DFT results

At the DFT-r2SCAN level, Zn16SnSi7O40 (space group Cm) shows a r2SCAN-calculated ε_inf of 2.82.
At the r2SCAN+rVV10 level, 3R-gallium monoselenide shows a V/N of 24.6 A^3/atom. When GaSe (P63/mmc) is measured, the volume is 24.13 Å³/atom (diffraction).
According to DFT-r2SCAN, Zr7Co3 (space group P63mc) has a calculated bandgap energy of 0.00 eV.
According to HSEsol, BiCu8In4Al4Te15 (space group P1) has a total magnetic moment per atom of 0.01 Bohr magnetons per atom.
At the the study of adsorption in the RPA (on RPBE's orbitals and structures) level, HfTiCN(10-14) (space group R3m) shows a RPA site-preference energy of CO (top minus best other site) of -0.18 eV.
At the DFT-r2SCAN level, TcSb2 (space group Pnnm) shows a largest atomic magnetic moment of 0.79 μB, a μ_0M_s of 0.17 T, an absolute value of the spin polarization at EF of 65 % and an energy of the lowest non-ferromagnetic order relative to the ferromagnetic state of 43 meV per magnetic atom.
According to DFT-r2SCAN, BeZnSi2P4 (space group I-4) has a V/N of 17.8 A^3/atom.
According to r2SCANh, zinc aluminum selenide (ZnAl2Se4) (space group I-4) has a total magnetic moment per atom of 0.00 Bohr magnetons per atom.